First-principles data

Q: What does HSE06 hybrid DFT give for a neutral Tl interstitial in La5Tl3 (C2/c) (32-atom cell, Tl-rich) (remark: doubtful: it includes the strain energy of another functional's geometry)?
A: The ΔE$_{f}$ is 1.40 eV.

Task: estimate the r2SCAN meta-GGA result for V$_{2}$Cr$_{2}$Al$_{5}$ (Immm) (remark: doubtful).
Answer: cell volume per atom 14.9 Å3/atom

Q: What does TPSS give for LaYbH$_{2}$O$_{4}$ (Pm)?
A: The effective mass of electrons is 0.50 m₀.

Task: estimate the HISS result for the (10-11) surface of Ta5Nb2Ni6 (R-3m) (4.2 Å film).
Answer: WF 4.30 eV

Q: What does r2SCAN meta-GGA give for InGaN2 (Amm2)?
A: The theoretical widest gap in the density of states around E$_{F}$ is 0.666 eV and the theoretical energy gap between occupied and unoccupied states is 0.666 eV.
Experiment gives In0.5Ga0.5N (alloy, wurtzite, P63mc) a band gap of 1.75 eV (film, 295 K, optical absorption).

Q: What does DFT (PBEsol) give for RuBiSb(010) surface (P2$_{1}$/c) (thickness t = 6.8 Å)?
A: The WF is 4.48 eV.

Q: What does HSE06 hybrid DFT give for a (10-10) film of CaSn$_{2}$ (thickness t ≈ 12 Å)?
A: The theoretical bandgap energy is 0.00 eV.

Task: estimate the r2SCAN meta-GGA result for a neutral Se vacancy (next to 4 Sr and 2 Y) in Sr4YSe5 (I4/m) (30-atom cell, from the pure elements).
Answer: ΔE$_{f}$ 5.04 eV

Q: What does SevenNet-0 (machine-learned potential) give for Sc4CuAg3O8 (Imm2)?
A: The v$_{t}$ (polycrystal) is 2.650 km/s and the Debye temperature derived from elastic moduli is 369.5 K.

Q: What does AM05 give for Nb substituting for Sc in ScNi2In (Fm-3m) (12.5% Nb)?
A: The DOS near E$_{F}$ (about ±0.4 eV) is 0.695 states/eV per atom.

Q: What does r²SCAN+rVV10+SOC give for substitutional Cl on the Se site in Cu$_{2}$HgSnS$_{3}$Se (Cm) (1 in every 4 substituted) (remark: doubtful: it includes the strain energy of another functional's geometry)?
A: The ΔE$_{sub}$ is 0.13 eV.

Q: What does r²SCAN+rVV10 give for a freestanding sheet of MnCaCl4 (No. 10) (2 layers)?
A: The ionisation energy is 7.00 eV.

Task: estimate the PBEsol+DMFT result for Si substituting for Ni in LaNiO3 (R-3c) (1 in 8).
Answer: max. long-lived d moment (PM state) 1.689 μ_B and maximum instantaneous local moment of a d shell 1.792 μ_B

Q: What does r2SCAN meta-GGA give for a neutral S vacancy in PdPS (P213) (24-atom cell)?
A: The largest atomic shift in the host crystal is 0.232 Å.

Q: What does DFT (PBEsol) give for YFeB(100) surface (P4/nmm) (thickness t = 12.3 Å)?
A: The surface energy γ is 2.12 J/m².

Q: What does HSE06 hybrid DFT give for TiTaNi$_{2}$Si$_{2}$(010) surface (Amm2) (thickness t = 5.9 Å)?
A: The WF is 4.45 eV.

Task: estimate the PET-MAD-S 1.6 (machine-learned potential) result for the (110) surface of Mg4AgIn5 (P4/mmm) (6.8 Å film).
Answer: surface energy γ 0.61 J/m²

Q: What does PET-OMat-S (machine-learned potential) give for a neutral Tl-on-Sn antisite in TlSnCl3 (R-3) (30-atom cell, from the pure elements) (remark: doubtful: it includes the strain energy of another functional's geometry)?
A: The ΔE$_{f}$ is 0.51 eV.

Task: estimate the DFT (PBEsol) result for Pb$_{8}$Mg$_{2}$Te$_{5}$SSe$_{4}$ (Amm2).
Answer: enthalpy of formation -0.51 eV/atom

Q: What does vdW-DF give for CaCl$_{2}$(101) surface (P4$_{2}$/mnm) (thickness t = 3.5 Å)?
A: The surface energy γ is 0.43 J/m².

Task: estimate the DFT (PBEsol) result for Ca$_{5}$Pd$_{4}$Ag(110) surface (P4/mmm) (thickness t = 5.0 Å).
Answer: DOS near E$_{F}$ (about ±0.2 eV) 0.414 states/eV per atom

Task: estimate the HSE06 hybrid DFT result for a neutral vacant Mo site (site 1 of 4) in Mo$_{2}$S$_{3}$Te (Pmm2) (calculated in a cell of 24 atoms).
Answer: theoretical energy gap between occupied and unoccupied states 0.000 eV

Task: estimate the r2SCAN meta-GGA result for a neutral vacant Hf site (site 1 of 2) in Hf$_{2}$CSn (R3m) (calculated in a cell of 28 atoms).
Answer: average displacement of first-nearest-neighbor atoms away from the defect site 0.100 Å and largest atomic shift in the host crystal 0.101 Å

Q: What does DFT (PBEsol) give for substitutional Te on the As site (next to 4 Ga) in InGa$_{2}$As$_{3}$ (P31m) (1 in every 18 substituted)?
A: The theoretical energy gap between occupied and unoccupied states is 0.000 eV.